First-principles data

PET-OMat-S (machine-learned potential) gives Li₄Co₇O₁₆ in P2₁, no. 4 a GH of 50.65 GPa, a modulus of elasticity (Hill average) of 130.6 GPa, a VRH Poisson's ratio of 0.290, a polycrystalline longitudinal sound velocity of 6.245 km s⁻¹, a vt (polycrystal) of 3.398 km s⁻¹ and a θD from elastic constants of 528.1 K. HSE06 predicts that SbInF₆ in R-3, no. 148 (remark: doubtful: it relaxed to a cell whose proportions differ from the given one's by over 8%) has a computed bandgap of 4.16 eV. r2SCAN predicts that strontium trisulfide (SrS₃) in Aea2, no. 41 (-2.4% (001) biaxial strain) has a volume per atom of 24.7 Å^3/atom. MS-B86bl gives CoIn₈ in P-62m, no. 189 a near-Fermi-level density of states (DOS, window half-width ≈ 0.2 eV) of 0.450 states/eV per atom. RPA@r2SCAN predicts that TaPt₃ in Pm-3m, no. 221 has a formation enthalpy of -0.57 eV atom⁻¹. MACE-MPA-0 (machine-learned potential) gives ScNi4Zn in F-43m (+1.5% biaxial strain in the (001) plane, other dimensions held) an E_strain of 5.416 meV/atom and an avg. in-plane stress (+ = tension) of 4.314 GPa. r2SCAN gives Sn₆GePb₅ in P3m1, no. 156 a formation enthalpy of 0.15 eV atom⁻¹. In experiments on BaBiBS4 (C2/m), the band gap is 2.34 eV (experimental value quoted from Geng et al.). LDA gives BaBiBS₄ in C2/m, no. 12 a computed bandgap of 1.84 eV.